Calculated properties

Task: estimate the LAK result for chalcopyrite-type ZnSiP2.
Answer: calculated band gap Eg 2.0 eV
When it is measured, the band gap is 2.1 eV (chalcopyrite, earlier experiments on single crystals).

Q: What does r²SCAN+rVV10 give for Os2Fe2Hg3BaO12 (space group Pn-3)?
A: The calculated band gap Eg is 0.6 eV.

Q: What does r²SCAN+U give for Y2FeRuO7 (space group Imma)?
A: The largest atomic magnetic moment is 3.95 μB, the magnetization is 0.18 T, the Fermi-level spin polarization magnitude is 100 % and the magnetic energy difference ΔE = E_other − EFM (lowest-energy other order) is -149.6 meV per magnetic atom.

Q: What does DFT-r2SCAN give for NiTi2Ge2 (space group P2_1/m)?
A: The net spin moment is 0.0 Bohr magnetons per atom.

Task: estimate the DFT-r2SCAN result for Ti3Sn (space group Cmcm).
Answer: formation enthalpy -0.3 eV/atom

Task: estimate the DFT-PBEsol result for Sn2SrSb2As4 (space group P-3m1).
Answer: calculated band gap Eg 0.0 eV

Q: What does DFT-r2SCAN give for GeSiH2 (space group P2_13)?
A: The net spin moment is 0.0 Bohr magnetons per atom.

Task: estimate the r²SCAN+rVV10 result for Zn2OTe (space group Pna21).
Answer: net spin moment 0.0 Bohr magnetons per atom